Computed values

We ran r²SCAN+rVV10 on cesium sodium scandium chloride (Cs2NaScCl6) in R-3m, no. 166 and found that its total magnetic moment per atom is 0.0 μB per atom. Experimentally, GdScS3 (Pnma) has a band gap of 2.1 eV (optical band gap). When gadolinium scandium sulfide (GdScS3) in Pnma, no. 62 is calculated with r²SCAN+rVV10, the calculated band gap is 2.1 eV. We ran r²SCAN on calcium magnesium nitride (Ca2MgN2) in I4/mmm, no. 139 and found that its volume is 17 Å^3/atom. When LaRuGeH in P4/nmm is calculated with r²SCAN, the total magnetic moment per atom is 0.0 μB per atom. When RbOH·2H2O in I4mm, no. 107 is calculated with r²SCAN+rVV10, the volume is 9 Å^3/atom. When thallium manganese selenide (Tl4Mn3Se5) in Cm, no. 8 is calculated with r²SCAN+rVV10, the calculated band gap is 1.3 eV. We ran r²SCAN+U on Fe7O9F3 in P1 and found that its calculated band gap is 2.0 eV. We ran r²SCAN on potassium tantalum molybdenum oxide (KTaMoO6) in Ima2, no. 46 (NM calculation) and found that its D_calc is 4.73 g/cc and its E_coh is 6.07 eV atom⁻¹. When intermetallic YPtIn4 in Cmcm, no. 63 is calculated with r²SCAN, the D_calc is 8.93 g/cc, the energy relative to competing phases is 39 meV atom⁻¹, the E_coh is 3.83 eV atom⁻¹ and the density of states at the Fermi level is 0.23 per eV per atom. We ran r²SCAN on enargite-type Cu3PS4 and found that its total magnetic moment per atom is 0.0 μB per atom. We ran PBE on rubidium gadolinium manganese fluoride (RbGdMnF6) in P-3, no. 147 and found that its site magnetic moment (max.) is 6.85 Bohr magnetons, its net magnetization is 0.00 T and its magnetic energy difference ΔE = E_other − EFM (lowest-energy other order) is -6 meV per magnetic atom. When potassium gold molybdenum fluoride (K2AuMoF6) in P-3m1, no. 164 is calculated with r²SCAN+U, the formation energy from the elements is -2.3 eV atom⁻¹.